## In3I2Br (space group No. 187)
PBEsol results
computed bandgap energy: 0.98 eV

## Zn2AsI (space group R3m), -1% biaxial strain in the (0001) plane
WC results
cell volume per atom: 26.4 Å³/atom

## Zr3CN2 (space group P-3m1), +1.5% uniaxial strain along [1-100]
PBEsol results
cell parameter a: 3.286 Å
unit-cell edge length c: 7.906 Å
density: 7.109 g/cm3
average distance from each atom to its closest neighbor: 2.283 Å
shortest Zr nearest-neighbour distance: 2.273 Å
longest Zr–X distance (X = first-shell neighbor): 2.347 Å

## Zr3Ge3N8 (space group No. 146), ε_biax = +2.4% in the (0001) plane
PBE results
cell volume per atom: 14.1 Å³/atom

## rock-salt TiN (space group Fm-3m)
optB88-vdW results
DOS near EF (about ±0.2 eV): 0.436 states/eV per atom
mean Fermi velocity ⟨vF⟩: 6.815 10⁵ m/s

## Al5P4As (space group No. 82), +2.4% strain along [001], no Poisson relaxation
PBEsol results
computed bandgap energy: 1.38 eV

## Sb2Se2Te (space group No. 160), ε_biax = +2% in the (0001) plane
PBE+D3 results
cell volume per atom: 29.2 Å³/atom
measured: unstrained Sb2Se2Te (R3m): volume = 28.79 Å³/atom (diffraction)

## wurtzite zinc sulfide (space group No. 186), wurtzite starting geometry
PBEsol results
cell volume per atom: 19.2 Å³/atom
measured: volume = 19.81 Å³/atom (diffraction)

## Ga2TeSe (space group No. 186), +3% biaxial (0001) strain at constant perpendicular cell length
r2SCAN+rVV10 results
remark: without LO-TO splitting
highest optical phonon frequency at Γ: 282 cm⁻¹

## Rb5Cl4I (space group No. 123), at 1 GPa
MACE-MPA-0 (machine-learned potential) results
lowest ω_opt(Γ) (< 0 if imaginary): -58.60 cm⁻¹

## diamond cubic silicon (space group No. 227)
SevenNet-0 (machine-learned potential) results
cell volume per atom: 20.4 Å³/atom
measured: volume = 20.02 Å³/atom (300 K, diffraction)

## GaAlAsSb (space group R3m), +0.8% biaxial strain in the (0001) plane
MACE-MPA-0 (machine-learned potential) results
lowest ω_opt(Γ) (< 0 if imaginary): 55.14 cm⁻¹

## Hf2ZrS6 (hafnium zirconium sulfide) (space group No. 164), +1.5% shear deformation between [11-20] and [1-100]
LDA results
remark: doubtful
conduction-band effective mass: 0.53 m_0

## LuAg2 intermetallic (space group No. 139)
PET-OMAD-S (machine-learned potential) results
lowest ω_opt(Γ) (< 0 if imaginary): 117.2 cm⁻¹

## WReS4, sheet, +0.5% biaxial strain in its plane
LDA results
work function Φ: 4.54 eV

## ZrTa2C3 (zirconium tantalum carbide) (space group No. 12)
revPBE results
DOS near EF (about ±0.4 eV): 0.289 states/eV per atom